DFT results

In the lab, ZrNi (Cmcm) shows a = 3.268, c = 4.101 Å (on the paper's own axes). CrB-type ZrNi was studied in optB88-vdW, where its lattice constant a equals 3.307 Å, its lattice constant b equals 9.964 Å and its lattice constant c equals 4.048 Å. Li(H2SeO3)(HSeO3) (Pc) was studied in rev-vdW-DF2, where its lattice constant a equals 5.461 Å, its lattice constant b equals 7.893 Å, its lattice constant c equals 7.096 Å and its cell angle β equals 122.30 degrees. In the lab, TiRh (P4/mmm) shows a = 4.173 Å (CuAu type). tetragonal TiRh (P4/mmm) was studied in LAK, where its lattice constant a equals 2.988 Å and its lattice constant c equals 3.429 Å. Experiment gives Ni2HfSn (Fm-3m) a = 6.237 Å (AlCu2Mn type, powder). full-Heusler Ni<sub>2</sub>HfSn was studied in PBE0, where its lattice constant a equals 6.229 Å. Measurements on CdSe (P63mc) find a = 4.3, c = 7.007 Å (wurtzite). wurtzite cadmium selenide (P6<sub>3</sub>mc) was studied in BLYP, where its lattice constant a equals 4.466 Å and its lattice constant c equals 7.306 Å. When NdIr2 (Fd-3m) is measured, a = 7.605 Å (C15 Cu2Mg type). C15 NdIr<sub>2</sub> was studied in PBE, where its lattice constant a equals 7.692 Å. red bronze KMo3O9 (C2/m) was studied in LAK, where its lattice constant a equals 14.452 Å, its lattice constant b equals 7.661 Å, its lattice constant c equals 6.437 Å and its cell angle β equals 92.97 degrees. In experiments on Ba2SmInTe5 (Cmc21), a = 4.535, b = 20.151, c = 14.086 Å (153 K, diffraction, on the paper's own axes). Within MS2, orthorhombic Ba<sub>2</sub>SmInTe<sub>5</sub> (Cmc2<sub>1</sub>) is found to have a lattice constant a of 4.574 Å, a lattice constant b of 20.416 Å and a lattice constant c of 14.114 Å.